With PBEsol, we obtain for Ba₂Mg₂OP₂ in No. 139 a calculated band gap of 0.30 eV.

With PBEsol, we obtain for the (010) Fe₂Pd₇ surface in No. 69 (11.3 Å thick) a γ_surf of 1.78 J/m2.

Calculations on AgHfSc in No. 62 with HISS yield a mean density of states in a window of roughly ±0.4 eV centred on E_F of 0.853 states/eV per atom.

Calculations on AgAlS2 in P3m1 with CAM-B3LYP yield a calculated band gap of 5.66 eV. As measured, AgAlS2 (I-42d) has a band gap of 3.19 eV (single crystal, 300 K, thermoreflectance).

Calculations on the (10-10) Cs₄CuRbSb₂ surface in No. 166 (9.1 Å thick) with HSE06 yield a calculated direct band gap of 0.278 eV.

Calculations on ordered MgPbTe₀.₂₅S₀.₇₅Se in No. 1 with HSE06 yield a density of 6.202 g/cm^3, a mean nearest-neighbour distance of 2.746 Å, a lattice parameter a of 7.223 Å, a cell length b of 8.091 Å, a length of lattice vector c of 8.192 Å and an average distance between S and its 6 nearest neighbours of 2.869 Å.

With MACE-MPA-0 (machine-learned potential), we obtain for CoMoTiV in No. 216 an aggregate compressional wave velocity V_P of 6.166 km s⁻¹, a transverse sound velocity v_t of the polycrystalline aggregate of 3.086 km s⁻¹ and a Debye temperature from elastic wave velocities of 430.3 K.

With PBEsol, we obtain for the neutral boron interstitial in hexagonal antiperovskite Ba₃NNa (30 atoms per supercell) a mean density of states in a window of roughly ±0.4 eV centred on E_F of 0.833 states/eV per atom.